Calculated properties

DFT-PBE run on aluminium, pressurized to 6 GPa finished: mean atomic volume = 15 Å³/atom; vs lab value: Al (Fm-3m) at ambient pressure: volume = 16.41 Å³/atom (diffraction)
PET-OMat-S (machine-learned potential) run on Ga2InAs3 (space group #119) finished: G_VRH = 31.15 GPa, Young's modulus E in the Hill approximation = 78.64 GPa, second-order elastic constant C11 = 103.3 GPa, second-order elastic constant C12 = 22.17 GPa, second-order elastic constant C13 = 40.56 GPa, second-order elastic constant C33 = 83.07 GPa
DFT-PBE run on MnCdS2 (space group #12), +1% (001) biaxial strain finished: magnetization M = 0.0 Bohr magnetons per atom
DFT-PBE run on AlGaO3 (space group #167), constrained to the InAlO3 lattice finished: mean nearest-neighbour distance = 1.912 Å, avg. NN distance at the Ga site (3 neighbors) = 1.891 Å
PBE0@PBE run on Ge2BiSb3Te8, sheet, +0.75% biaxial strain in its plane finished: theoretical Eg = 1.2 eV
DFT-PBEsol run on K2SrNiN6O12 (space group Fm-3), at 3 GPa finished: magnetization M = 0.1 Bohr magnetons per atom
DFT-PBEsol run on zircon-type scandium(III) phosphate, -0.75% [110] uniaxial strain finished: average transverse strain = 0.265 %
HSE06@PBE run on Cs2SnBr2I4 (space group Imm2), -0.8% uniaxial strain along [001] finished: theoretical Eg = 1.3 eV; vs lab value: Cs2SnBr2I4 (alloy, Fm-3m): optical gap = 1.4 eV (film, UV-vis-NIR absorption edge)